Simulation summary

r2SCAN gives Cu substituting for Pd in Zr2Pd2InSb in I-42d (1 in 8) a unit cell dimension a of 6.334 Å, a cell length c of 12.73 Å, an average of the 8 shortest interatomic distances from the doping site of 2.718 Å and a ΔV/V (per-atom volumes) of -0.772 %. PBEsol predicts that CuIn2Sn2 in C2/c has a unit cell dimension a of 6.404 Å, a b-axis length of 11.49 Å, a cell length c of 6.217 Å, a crystal density of 7.706 g/cm3, a mean nearest-neighbour distance of 2.710 Å and a ∠(a, c) of the conventional cell of 92.14 deg. r2SCAN gives Hf$_{2}$ZrN$_{2}$ in R3m a unit cell dimension a of 3.215 Å, a cell length c of 23.74 Å, a crystal density of 11.16 g/cm3, a mean nearest-neighbour distance of 2.242 Å and a shortest interatomic distance d$_{min}$ of 2.217 Å. PBEsol gives yttrium-site erbium (6-fold site) in Y$_{3}$CuO$_{6}$ in P$\bar{1}$ (1 of 9 replaced) a unit cell dimension a of 3.557 Å, a b-axis length of 5.359 Å, a cell length c of 6.781 Å, an average of the 6 shortest interatomic distances from the doping site of 2.243 Å and a ΔV/V (per-atom volumes) of -0.191 %. PBEsol predicts that CeRuAsO in P4/nmm has a unit cell dimension a of 4.056 Å, a cell length c of 7.912 Å, a crystal density of 8.472 g/cm3, a mean nearest-neighbour distance of 2.371 Å and a shortest interatomic distance d$_{min}$ of 2.338 Å. When it is measured, a = 4.096 Å. r2SCAN gives phosphorus-site carbon (site 1 of 2) in In$_{2}$Al$_{2}$NP$_{3}$ in Pmm2 (1 of 12 replaced) a unit cell dimension a of 3.789 Å, a b-axis length of 7.638 Å, a cell length c of 5.349 Å, an average of the 4 shortest interatomic distances from the doping site of 2.089 Å and a ΔV/V (per-atom volumes) of -3.057 %. r2SCAN gives WMoCuAl$_{5}$ in P4/mmm a unit cell dimension a of 3.754 Å and a cell length c of 8.219 Å. r2SCAN gives Cl substituting for O in Cs2Rb2OBr2 in I4/mmm (1 in 5) a unit cell dimension a of 5.631 Å, a cell length c of 18.19 Å, an average of the 6 shortest interatomic distances from the doping site of 3.160 Å and a ΔV/V (per-atom volumes) of 5.470 %.